{"compound": "rock-salt PbTe", "space_group": "Fm-3m", "system": "(110) surface, 11.4 Å film", "method": "DFT (LDA)", "electron affinity [eV]": 4.6, "measured": "PbTe (cubic, Fm-3m): electron affinity 4.6 eV (298 K)"}
{"compound": "(001)-oriented scheelite-type WPbO4 surface", "space_group": "I4_1/a", "system": "11.9 Å film", "method": "HSE06@PBE", "calculated min. direct gap [eV]": 4.349, "measured": "bulk WPbO4 (I41/a): band gap 4.7 eV (thermoluminescence and photocurrent)"}
{"compound": "orthorhombic Zn2CaSr3N4", "space_group": "Amm2", "method": "DFT-PBEsol", "remark": "doubtful", "static εr": 23}
{"compound": "BaSrIrO4", "space_group": "I4mm", "method": "DFT-PBEsol", "calculated energy gap [eV]": 0.0}
{"compound": "orthorhombic TiSi", "space_group": "Cmmm", "system": "zirconium substitutional on titanium (ZrTi), 1 in 16", "method": "DFT-PBE", "lattice parameter along the a axis [Å]": 3.669, "lattice constant b [Å]": 4.241, "unit-cell parameter c [Å]": 3.817, "average distance from the impurity site to the 12 nearest atoms [Å]": 2.843, "volume change per atom [%]": 1.668}
{"compound": "Mg", "space_group": "Fm-3m", "system": "Ga substituting for Mg, 1 in 27", "method": "PET-OMAD-S (machine-learned potential)", "substitution energy [eV]": -0.2}
{"compound": "rhombohedral ZnMgO2", "space_group": "R-3m", "system": "neutral oxygen vacancy (VO), under -3% of biaxial strain in the (0001) plane ({111} on the underlying cubic axes), 28-atom cell", "method": "DFT-HSE06", "calculated largest eigenvalue gap in the neighborhood of the Fermi level [eV]": 3.889, "calculated E_LUMO − E_HOMO [eV]": 3.889, "measured": "ZnMgO2 (alloy, P63mc): band gap 4.5 eV (film)"}
{"compound": "(001)-oriented bcc Fe surface", "system": "15.6 Å film", "method": "DFT-PBE", "magnetic moment [μB/atom]": 2.4}
{"compound": "trigonal HgCdS2", "space_group": "P3m1", "method": "DFT-PBEsol", "lattice parameter along the a axis [Å]": 4.149, "unit-cell parameter c [Å]": 20.26}
{"compound": "(110)-oriented β1-ZnNi surface", "system": "9.6 Å film", "method": "WC", "remark": "doubtful: it includes the strain energy of another functional's geometry", "surface energy per unit area [J m⁻²]": 1.9}
{"compound": "tetragonal TiHf3C4", "space_group": "P4/mmm", "method": "DFT-PBEsol", "min. optical phonon freq. at Γ (imag. as negative) [cm^-1]": 111.6}
{"compound": "(110)-oriented L10 AuPd surface", "system": "8.0 Å film", "method": "DFT (LDA)", "work function φ [eV]": 5.7}